DFT results

r²SCAN run on SrZnSSe (R3m) finished: volume = 22.9 Å³ per atom
SevenNet-l3i5 (machine-learned potential) run on FeMn4In5 (P4/mmm) (remark: doubtful: it relaxed to a cell whose proportions differ from the given one's by over 8%) finished: volume = 17.8 Å³ per atom
r²SCAN run on ordered In0.4Al0.6P (R3m), +1.5% biaxial strain in the (10-10) plane finished: volume = 22.9 Å³ per atom
LDA run on InTe (Pm-3m), at 1.5 GPa finished: volume = 25.9 Å³ per atom [experiment: InTe (Fm-3m) at ambient pressure: volume 29.22 Å³/atom (diffraction)]
GGA-PBEsol run on V2Co3Cu intermetallic (Amm2) finished: volume = 11.2 Å³ per atom
GGA-PBEsol run on Zr2FeIn3 intermetallic (P63/mmc) (remark: not the ground state) finished: volume = 19.5 Å³ per atom
PET-MAD-S 1.6 (machine-learned potential) run on PdIn intermetallic (Pm-3m) finished: volume = 17.6 Å³ per atom
PET-OMAD-S+D3(BJ) (machine-learned potential) run on anorpiment (As2S3) finished: volume = 21.3 Å³ per atom [experiment: volume 24.42 Å³/atom (diffraction)]
optB88-vdW run on Cl1 In1 Se1 (P3m1) finished: volume = 27.0 Å³ per atom
GGA-PBEsol run on Al1 In1 Li2 S2 Se1 Te1 (P1) finished: volume = 24.0 Å³ per atom
rev-vdW-DF2 run on Hf4 S3 Se7 Sn1 (P3m1), +0.8% uniaxial strain along [1-100] finished: volume = 24.4 Å³ per atom
r2SCAN+rVV10 run on Ti2TeSe6 (C2/m) finished: volume = 24.7 Å³ per atom
rev-vdW-DF2 run on S2 Se4 Sn5 Te4 (P3m1) finished: volume = 27.6 Å³ per atom
vdW-DF-cx run on LaCuAuSn2 (I-4m2) finished: volume = 23.1 Å³ per atom
rev-vdW-DF2 run on Mo3 Se4 Te4 V1 (Pm), -3% uniaxial strain along [010] finished: volume = 22.6 Å³ per atom
PET-OMat-S (machine-learned potential) run on In2CuSn intermetallic (Fm-3m), at 4 GPa finished: volume = 22.1 Å³ per atom
OFR2 run on scandium ruthenium phosphide (ScRu2P2) (I4/mmm) finished: volume = 14.6 Å³ per atom
MACE-MPA-0 (machine-learned potential) run on magnesium molybdenum oxide (Mg2MoO5) (Cmcm) finished: volume = 12.4 Å³ per atom
GGA-PBEsol run on Hf4Pt2In5 intermetallic (P2/m), -0.75% biaxial strain in the (001) plane finished: volume = 20.4 Å³ per atom
MACE-MPA-0 (machine-learned potential) run on Cd2 K2 S1 Se1 Te1 (Cm) finished: volume = 32.7 Å³ per atom
PET-OMAD-S (machine-learned potential) run on yttrium gallium oxide (Y3GaO6) (Cmc21), at 5 GPa finished: volume = 12.6 Å³ per atom
SevenNet-l3i5 (machine-learned potential) run on GaAl2N3 (P3m1) finished: volume = 11.0 Å³ per atom
r²SCAN run on Ba2AlO3Br (P4/nmm) finished: volume = 18.5 Å³ per atom
HSE06 run on YCuPb (P63/mmc) finished: volume = 22.8 Å³ per atom
HSE06 run on lead cadmium zinc selenide (PbCd2ZnSe4) (Cm), +1.6% biaxial strain in the (010) plane finished: volume = 29.7 Å³ per atom
PET-MAD-S 1.6 (machine-learned potential) run on As8 Ge1 Mg4 Sn3 (P1) finished: volume = 27.1 Å³ per atom
r²SCAN run on Cu2 Hg1 S2 Se2 Sn1 (P1), at 2 GPa finished: volume = 22.3 Å³ per atom
GGA-PBEsol run on Mo3Pt5 intermetallic (Pmm2), +3.6% uniaxial strain along [100] finished: volume = 15.2 Å³ per atom
N12 run on Cs2MnF4 (I4/mmm) finished: volume = 19.4 Å³ per atom
PET-OMat-S (machine-learned potential) run on Ba2 Bi1 Sb1 Zn1 (Cmc21) finished: volume = 38.4 Å³ per atom
GGA-PBEsol run on WO3 (P-421m) finished: volume = 14.0 Å³ per atom [experiment: WO3 (P21/c): volume 13.22 Å³/atom (diffraction)]
PET-OMat-S (machine-learned potential) run on potassium lanthanum hafnium oxide (KLaHf2O6) (Amm2), at 2.5 GPa finished: volume = 13.8 Å³ per atom